Computed values

compound; space group; case; theory; remark; result; observed
InAlPAs; R3m; +3% biaxial strain in the (0001) plane; PBEsol+D3(BJ); -; volume per atom 24 Å3/atom; -
monoclinic Zn2Cd2SeTe3; C2, no. 5; on the lattice of Zn2Cd2STe3; HSE06; -; calculated electronic band gap 1.8 eV; -
hexagonal BaSb; P-6m2, no. 187; -; LDA; doubtful: the gap is so narrow that the bands may be crossed or inverted; calculated electronic band gap 0.1 eV; -
In2Ga2PSb3; P3m1; -; r2SCAN+SOC; -; E_f -0.2 eV/atom; -
tetragonal Ta2VC3; P4/mmm, no. 123; -; r2SCAN; -; "unit cell dimension a 3.100 Å; unit-cell edge length c 13.14 Å; density 11.81 g/cm3; mean NN distance 2.146 Å"; -
orthorhombic Sc2TiN2; Immm, no. 71; -; PET-OMat-S (machine-learned potential); -; volume per atom 13 Å3/atom; -
3R-MoS2; R3m; -; vdW-DF-cx; -; volume per atom 18 Å3/atom; volume = 17.73 Å³/atom (diffraction)
trigonal La2O2Se; P-3m1, no. 164; at 1 GPa; r2SCAN; without LO-TO splitting; highest-frequency Γ mode without LO–TO splitting 394 cm⁻¹; -
2H-WSe2; P63/mmc; -; PET-OMAD-S+D3(BJ) (machine-learned potential); -; "mean phonon thermal conductivity κph at a temperature of 300 K 41.79 W/(m K); κ_lat ⊥ c at 300 K 60.19 W/(m K); c-axis κ_lat at 300 K 4.994 W/(m K); κl,avg (300 K, no isotope scattering) 45.97 W/(m K)"; thermal conductivity = 2.45 W/(m K) (along c, 295 K, time-domain thermoreflectance), thermal conductivity = 40 W/(m K) (in the basal plane, 295 K, time-domain thermoreflectance), thermal conductivity = 2 W/(m K) (along c, bulk)
NbZrGe2As2; P4mm; on the lattice of HfZrGe2As2; WC; -; calculated electronic band gap 0.0 eV; -
trigonal NaInSnF6; P312, no. 149; +1% biaxial strain in the (0001) plane; PBEsol; -; lowest optical phonon frequency at Γ (imaginary shown as negative) 51.02 cm⁻¹; -
orthorhombic WIrO4; Cmmm, no. 65; -; PBEsol; -; volume per atom 11 Å3/atom; -
Au2SnSTe2; P3m1; -; HISS; -; calculated electronic band gap 0.0 eV; -
orthorhombic ordered TiGe0.5Si1.5; Pmm2, no. 25; -; BEEF-vdW; -; volume per atom 15 Å3/atom; -
tetragonal Cs2HfCl4Br2; I4/mmm, no. 139; -; TM; doubtful; direction-averaged hole mass mh (harmonic mean) 1.384 m_0; -
rhombohedral ZnAlPSe; R3m, no. 160; -; HSE06; -; calculated electronic band gap 2.9 eV; -
TiMoCN; P31m; -; r2SCAN; -; calculated electronic band gap 0.0 eV; -
Sr2AlNbO6; Fm-3m; -; WC; -; calculated electronic band gap 3.1 eV; -
tetragonal CaMg3La2; P4/mmm, no. 123; -; PBEsol; -; bulk elastic modulus 32 GPa; -
tetragonal ordered Ga0.2Al0.8N; I4/m, no. 87; -; PBEsol; without LO-TO splitting; highest-frequency Γ mode without LO–TO splitting 686 cm⁻¹; -
ZrSiO4; I41/amd; +1% biaxial strain in the (110) plane; r2SCAN; -; "unit cell dimension a 6.618 Å; unit-cell edge length c 6.056 Å; density 4.592 g/cm3; mean NN distance 1.714 Å; shortest O–neighbor distance in the first coordination shell 1.630 Å; maximum distance from O to its first-shell neighbors 1.630 Å"; unstrained ZrSiO4 (zircon, I41/amd): a = 6.604, c = 6.006 Å (natural, annealed 1 h at 1100 C in borate flux, X-ray powder diffraction), density = 4.65 g/cm³ (high-type zircon)
cubic VSi; P2_13, no. 198; -; MACE-MPA-0 (machine-learned potential); without LO-TO splitting; highest-frequency Γ mode without LO–TO splitting 413 cm⁻¹; -
rhombohedral Cd3Zn2Se2Te3; R3m, no. 160; +0.75% biaxial strain in the (0001) plane; Stillinger-Weber (force field); -; lowest optical phonon frequency at Γ (imaginary shown as negative) 34.20 cm⁻¹; -
trigonal NbWSSe3; P3m1, no. 156; -; rVV10; -; bulk elastic modulus 51 GPa; -